Simulation summary

According to GW (G0W0@r2SCAN), Ga₆AlN₇ (I4̄m2) has a calculated smallest direct gap of 3.268 eV.

At the DFT (PBEsol) level, AlBAs₂ (P4̄m2) (under biaxial strain of -3% in the (100) plane) shows a lowest optical phonon at the zone centre (negative if imaginary) of 59.58 cm⁻¹.

At the DFT (PBEsol) level, CrFe₄Pd (F4̄3m) (remark: doubtful) shows a formation energy of 0.05 eV/atom.

At the EAM (force field) level, Ag₄Al₃ (Immm) (remark: doubtful: it relaxed to a cell whose proportions differ from the given one's by over 8%; without LO-TO splitting) shows a highest zone-center phonon of 259 cm-1.

At the HSE06+D3(BJ) level, ZrPt₂SSe₅ (P3m1) ([0001] axis strained uniaxially by +0.75%) shows a density of states within about 0.2 eV of the Fermi level of 0.095 states/eV per atom, an energy relative to the unstrained cell of 0.164 meV/atom and a uniaxial stress, positive in tension of 0.364 GPa.

At the DFT (PBEsol) level, Sr₂SbCl (R3̄m) (at the lattice parameters of Sr₂AsCl) (remark: doubtful) shows a static dielectric constant of 16.6.

According to DFT-LDA, Ba₃Ca (Cmmm) has a calculated band gap of 0.00 eV.

At the rVV10 level, In₄BiSb₃S₄ (P1) shows a volume of 30.4 Å³/atom.

At the hybrid DFT (HSE06) level, Sn₂Si₂CGe₃ (Amm2) ([001] axis strained uniaxially by -4.5%) shows an energy relative to the unstrained cell of 12.91 meV/atom and a uniaxial stress, positive in tension of -3.946 GPa.

According to rVV10, 3R-MoSe₂ (uniaxial ε_[11̄00] = +1.5%, ε⊥ = 0) has a lowest optical phonon at the zone centre (negative if imaginary) of 156.0 cm⁻¹.

According to DFT (PBEsol), YSc₂Ga₂N₅ (R3̄m) has a static dielectric constant of 48.5.

At the MACE-MPA-0 (machine-learned potential) level, LiLuPtSn (F4̄3m) shows a shear modulus (Hill average) of 52.51 GPa, a Young's modulus (Hill average) of 136.9 GPa, an elastic constant C11 of 153.7 GPa, an elastic constant C12 of 97.53 GPa, an elastic constant C44 of 79.73 GPa and a Poisson's ratio (Hill average) of 0.304.

According to DFT (PBEsol), BaPd₃Au₂ (P6/mmm) (remark: doubtful) has an electron-phonon coupling constant λ of 0.229.

According to DFT (PBEsol), Ba3SnS4 (Pmm2) (at 4 GPa) has a volume of 26.6 Å³/atom.

According to hybrid DFT (HSE06), YCo₂Si₂ (I4/mmm) (at the lattice parameters of YAu₂Si₂) has a calculated band gap of 0.00 eV.

According to hybrid DFT (HSE06), CsGaS₂-mC16 (remark: doubtful: it includes the strain energy of another functional's geometry) has a formation energy of -1.19 eV/atom.

At the rVV10 level, Sc2In2N (R-3m) (remark: doubtful: it includes the strain energy of another functional's geometry) shows a formation energy of -0.93 eV/atom.

According to MS-PBEl, Bf-TiB has a volume of 10.7 Å³/atom. Experiment gives TiB (Pnma) a volume of 10.67 Å³/atom (diffraction).

At the Stillinger-Weber (force field) level, Cd₄Hg₂S₃TeSe₂ (Cm) (under biaxial strain of -3.6% in the (001) plane) shows an energy relative to the unstrained cell of 25.72 meV/atom and a mean in-plane stress, positive in tension of -4.417 GPa.

At the SCAN level, HfMnAuRh (F4̄3m) shows a magnetic moment of 1.17 μB/atom.

According to DFT (r2SCAN), GeSiO₄ (Cmmm) (under biaxial strain of -2% in the (001) plane) has an energy relative to the unstrained cell of 11.86 meV/atom and a mean in-plane stress, positive in tension of -10.96 GPa.

At the rSCAN level, Ba₂CuZnGe₂ (P6̄m2) shows a density of states within about 0.2 eV of the Fermi level of 0.475 states/eV per atom.

According to MN15-L, NaHS (P2₁/m) has a calculated band gap of 4.11 eV.

At the SOGGA11 level, Cu2ZrP2 (P-3m1) shows a density of states within about 0.2 eV of the Fermi level of 0.136 states/eV per atom.